SrPr2O4 [Pnma]; DFT-r2SCAN; mean atomic volume: 16.2 Å^3/atom; vs measured: SrPr2O4 (Pna21): volume 15.86 Å³/atom (diffraction)
Ni2Sn [P6_3/mmc]; DFT-r2SCAN; mean atomic volume: 13.6 Å^3/atom
Sr5Ga6O14 [Cmc2_1]; DFT-HSE06; mean atomic volume: 14.9 Å^3/atom
mullite-type Al5O6(BO3); r2SCAN+rVV10; mean atomic volume: 10.9 Å^3/atom; vs measured: volume 10.91 Å³/atom (diffraction)
Er2WO6 [P2/c]; DFT-r2SCAN; mean atomic volume: 12.1 Å^3/atom
BiSb2Te3 [P-3m1]; HSE06+D3; mean atomic volume: 30.9 Å^3/atom
CoPd2Te2 [Ibam]; DFT-r2SCAN; mean atomic volume: 18.4 Å^3/atom
rutile-type zirconia; DFT-HSE06; mean atomic volume: 12.8 Å^3/atom; vs measured: ZrO2 (P21/c): volume 11.73 Å³/atom (298 K, diffraction)
Cs3Ag2Hg7 [I4/mmm]; r2SCAN+rVV10; mean atomic volume: 36.4 Å^3/atom
La2O2(O2) [C2/m]; r2SCAN+rVV10; mean atomic volume: 15.3 Å^3/atom
Cu2ZnSiTe2Se2 [C2]; HSE06+D3; mean atomic volume: 22.9 Å^3/atom
Hf4NiRh [F-43m]; DFT-r2SCAN; mean atomic volume: 18.5 Å^3/atom
CaZnSn [P6_3/mmc]; DFT-r2SCAN; mean atomic volume: 25.0 Å^3/atom; vs measured: CaZnSn (P63mc): volume 23.86 Å³/atom (diffraction)
Y4CuS3 [Cmmm]; DFT-r2SCAN; mean atomic volume: 21.7 Å^3/atom
KMo(AsO4)2 [C2/m]; r2SCAN+U; mean atomic volume: 15.3 Å^3/atom
Mg2P2Se6 [R-3]; r2SCAN+rVV10; mean atomic volume: 23.9 Å^3/atom; vs measured: volume 23.91 Å³/atom (diffraction)
ordered Cs0.25K0.75Li3SiO4 [I4/m]; DFT-r2SCAN; mean atomic volume: 11.1 Å^3/atom
CsPd2In9 [P6/mmm]; r2SCAN+rVV10; mean atomic volume: 25.8 Å^3/atom
Cu56Si8N [F-43m], NM calculation; DFT-r2SCAN; mean atomic volume: 11.5 Å^3/atom
Zr3C2Bi [P6_3/mmc]; DFT-r2SCAN; mean atomic volume: 16.8 Å^3/atom
SmIrIn [P-62m]; DFT-r2SCAN; mean atomic volume: 21.9 Å^3/atom
CaSb4Te7 [P-3m1]; vdW-DF3-opt2; mean atomic volume: 32.6 Å^3/atom
LaCu4Al6 [Pbam]; DFT-r2SCAN; mean atomic volume: 16.3 Å^3/atom
YSn2 [Cmcm]; DFT-PBEsol; mean atomic volume: 25.3 Å^3/atom